First-principles data

[rev-vdW-DF2] alpha-germanium selenide, atomically thin sheet, 3 layers: cleavage energy Ecl = 0.51 J/m2
[GGA-PBEsol] Hf3TiC4 (P4/mmm), (110) surface, 6.8 Å film: vacuum work function = 4.06 eV
[r²SCAN] rock-salt magnesium sulfide, (001) surface, 10.4 Å film: electron affinity = 2.32 eV
[GGA-PBE] V3Mn (Cmmm), (010) surface, 4.2 Å film (remark: doubtful): electronic density of states near the Fermi level (within about 0.2 eV) = 1.817 states/eV per atom
[r²SCAN] YNi2Si2 (I4/mmm), (100) surface, 7.9 Å film: vacuum work function = 4.21 eV
[GGA-PBE] PbCd5SeS4Te (Cm): electron effective mass m* = 0.27 m0
[HSE] t-lanthanum vanadate: calculated Eg (direct) = 4.573 eV
[GGA-PBEsol] Cu (Fm-3m), (110) surface, 3.8 Å film: vacuum work function = 4.46 eV [expt.: work function 4.48 eV (fcc, single crystal, (110) face, photoemission)]
[rev-vdW-DF2] NbS2Cl2 (C2/m), atomically thin sheet, 1 layer: heat of formation = -1.18 eV per atom
[HSE] Cs2O (R-3m), (11-20) surface, 10.7 Å film: calculated Eg = 1.36 eV [expt.: bulk Cs2O (R-3m): band gap 2.0 eV]
[PET-OMat-S+D3(BJ) (machine-learned potential)] W2MoS5Se (Cm): VRH shear modulus G = 36.45 GPa, modulus of elasticity (Hill average) = 89.89 GPa, ν (Hill average) = 0.233
[GGA-PBEsol] NaAlSi (P4/nmm), magnesium replacing sodium, 12.5% Mg: electronic density of states near the Fermi level (within about 0.4 eV) = 0.198 states/eV per atom
[PET-OMat-S (machine-learned potential)] MoReSn2S8 (Pmm2), neutral Sn-on-S antisite (next to 1 Mo and 2 Sn), 24-atom cell, from the pure elements (remark: doubtful: it includes the strain energy of another functional's geometry): defect formation energy = -0.17 eV
[r²SCAN+D3(BJ)+SOC] VTaC2 (P4/mmm), neutral vanadium antisite on the tantalum site, 32-atom cell, from the pure elements: defect formation energy = 0.27 eV
[GGA-PBEsol] NbMo2 (Fmmm): bulk elastic modulus = 247 GPa
[PBE+D3(BJ)] CdI2-type tin diselenide, atomically thin sheet, 4 layers: calculated Eg = 0.59 eV [expt.: bulk SnSe2 (P-3m1): optical gap 1.21 eV (300 K, piezoreflectance)]
[SevenNet-l3i5 (machine-learned potential)] ScCd3 (P6_3/mmc), (0001) surface, 4.8 Å film: surface formation energy = 0.60 J/m2
[GGA-PBEsol] Mg4ZnO5 (I4/mmm), (110) surface, 8.5 Å film: mean NN distance = 2.096 Å, slab thickness between the outermost nuclei = 6.505 Å, separation of the closest pair of atoms = 2.083 Å
[GGA-PBE] PtCo2Ni (P3m1): electronic density of states near the Fermi level (within about 0.4 eV) = 0.964 states/eV per atom, degree of spin polarisation around EF = -57.68 %, maximum local spin moment = 1.804 Bohr magnetons
[r²SCAN] InGa3P4 (P3m1), (11-20) surface, 9.9 Å film: E_vac − E_VBM = 5.59 eV
[PBE0@PBE] HfZrO4 (Pmmn), (010) surface, 8.9 Å film: calculated Eg = 5.62 eV
[GGA-PBE] MoSi4C5 (R3m) (remark: doubtful: the average over energy may be far from the value at the Fermi level itself, and can even change the other way): electronic density of states near the Fermi level (within about 0.4 eV) = 0.188 states/eV per atom
[rev-vdW-DF2] orthorhombic tungsten ditelluride, neutral tungsten monovacancy (site 1 of 2), 24-atom cell, Te-rich (remark: doubtful: it includes the strain energy of another functional's geometry): defect formation energy = 1.35 eV
[GGA-PBEsol] CoRu2Al3 (P-3m1): Drude plasma energy ħω_p averaged over directions = 5.500 eV, bare in-plane plasma frequency ωp,ab = 5.579 eV, intraband plasma frequency ωp (E ∥ c) = 5.339 eV, ρ × λ (directional average) = 8.603 10⁻¹⁶ Ω m², ab-plane ρ × λ = 8.765 10⁻¹⁶ Ω m², ρ × λ parallel to the c axis = 8.298 10⁻¹⁶ Ω m²